Simulation summary

When metatelluric acid (P2_1/c) is calculated with HSE, the computed band gap E_g is 3.9 eV.
We ran HSE06+D3 on Hg2S (P3_121) and found that its computed band gap E_g is 1.0 eV.
We ran r2SCAN+U on Cr2FeKO8 (C2/m) and found that its computed band gap E_g is 2.2 eV.
When pyrite-type MgSe2 is calculated with DD-RSH-CAM with spin-orbit coupling, the computed band gap E_g is 3.0 eV.
Measurements on B2O3 (amorphous) find an optical gap of 7.2 eV. When B2O3 (P61) is calculated with r2SCAN0, the computed band gap E_g is 11.0 eV.
As measured, Rb2Te (phase not stated) has a band gap of 3.3 eV. When Rb2Te (P63/mmc) is calculated with r2SCAN+rVV10, the computed band gap E_g is 2.0 eV.
When vanadium(II) oxide (P6_3/mmc) is calculated with PBE+U, the computed band gap E_g is 1.9 eV.
When NbI2Br3 (Pmmn) is calculated with HSE06+D3, the computed band gap E_g is 2.3 eV.
Experimentally, In4Ba5Te4S7 (Imm2) has a band gap of 2.13 eV (optical absorption edge). When In4Ba5Te4S7 (Imm2) is calculated with HSE, the computed band gap E_g is 2.0 eV.
We ran HSE on SnLi2Se3 (Cc) and found that its computed band gap E_g is 2.2 eV.
As measured, BiMnO3 (C2/c) has a band gap of 0.9 eV (monoclinic distorted perovskite, powder, soft X-ray emission and absorption). We ran HSE on BiMnO3 (C2/c) and found that its computed band gap E_g is 2.3 eV.
We ran HSE on AlMgLiF6 (P312) and found that its computed band gap E_g is 10.1 eV.
When cubic double perovskite ReZnBa2O6 is calculated with r²SCAN, the computed band gap E_g is 0.2 eV.
When CdSeO4 (Cmcm) is calculated with r2SCAN+rVV10, the computed band gap E_g is 2.7 eV.
When thallium tantalum selenide (I-43m) is calculated with HSE06 with spin-orbit coupling, the computed band gap E_g is 2.4 eV.
We ran HSE on Ba2TlO3Br (P4/nmm) and found that its computed band gap E_g is 1.0 eV.